formula & space group & case & method & remark & result & experiment \\
\hline
zinc-blende CdTe & F-43m & +1.5% uniaxial strain along [001] & PBEsol on HSE06 bands + spin-orbit coupling & - & direction-averaged μe at 300 K 1292 cm²/Vs; electron mobility parallel to the applied stress at 300 K 1285 cm²/Vs; μn (⊥ stress, avg., 300 K) 1296 cm²/Vs; direction-averaged hole drift mobility at 300 K 107.8 cm²/Vs; μp (∥ stress, 300 K) 95.49 cm²/Vs; mean transverse hole mobility μh (⊥ loading axis, T = 300 K) 114.0 cm²/Vs & CdTe (F-43m): electron mobility 1050 cm²/(V s) (300 K, undoped); unstrained CdTe (F-43m): hole mobility 100 cm²/(V s) (295 K) \\
T2-MgAl2C2 & #164 & - & LAK & - & calculated smallest direct gap 3.678 eV & - \\
LiOsO3 & #161 & in the LiNbO3 lattice & GGA-PBEsol & - & near-Fermi-level density of states (DOS, window half-width ≈ 0.2 eV) 0.636 states/eV per atom & - \\
C15 LaNi2 & Fd-3m & - & GGA-PBEsol & without LO-TO splitting & highest phonon wavenumber at q = 0 (without LO–TO splitting) 232 cm-1 & - \\
β-SiC & - & under uniaxial strain of +1.5% in the [111] direction & GFN1-xTB (tight binding) & - & volume 11.4 Å³ per atom & unstrained SiC (F-43m): volume 10.35 Å³/atom (diffraction) \\
Mg2Si & #225 & - & GGA-PBEsol & - & isotropic shear modulus μ (Hill approximation) 46.23 GPa; polycrystalline Young's modulus (Hill) 108.8 GPa; single-crystal elastic constant C11 118.8 GPa; single-crystal elastic constant C12 24.73 GPa; single-crystal elastic constant C44 45.71 GPa; isotropic Poisson ratio (VRH) 0.177 & shear modulus 47.6 GPa (Voigt average from measured stiffnesses), Young's modulus 117.7 GPa, C11 121 GPa, C12 22 GPa, C44 46 GPa, Poisson's ratio 0.18 \\
ordered Ge0.5Si0.5C & #115 & -2% biaxial strain parallel to (100) & PBEsol on HSE06 bands + spin-orbit coupling & doubtful & direction-averaged μe at 300 K 1498 cm²/Vs; electron mobility at 300 K averaged over directions in the strained plane 1688 cm²/Vs; μe,⊥(300 K) along the strain-plane normal 1119 cm²/Vs; direction-averaged hole drift mobility at 300 K 581.2 cm²/Vs; average hole mobility in the strained plane at 300 K 834.7 cm²/Vs; μh (300 K, perpendicular to the strained plane) 74.26 cm²/Vs & - \\
Be3ZnSe4 & #215 & - & PBEsol+D3(BJ) & doubtful: it includes the strain energy of another functional's geometry & excess enthalpy over a mechanical mixture of F-43m ZnSe and F-43m BeSe 6.365 meV atom⁻¹ & - \\
rocksalt TiC & #225 & at a pressure of 3 GPa & GFN1-xTB (tight binding) & without LO-TO splitting & highest phonon wavenumber at q = 0 (without LO–TO splitting) 392 cm-1 & - \\
ordered Hf0.75Zr0.25C & #221 & - & PET-OMAD-S (machine-learned potential) & - & incompressibility 223 GPa & - \\
fcc Rh & - & - & GGA-PBE & - & incompressibility 258 GPa & bulk modulus 270 GPa (fcc, 293 K, adiabatic) \\
AgIn3 & #164 & - & r2SCAN meta-GGA & - & volume 23.7 Å³ per atom & - \\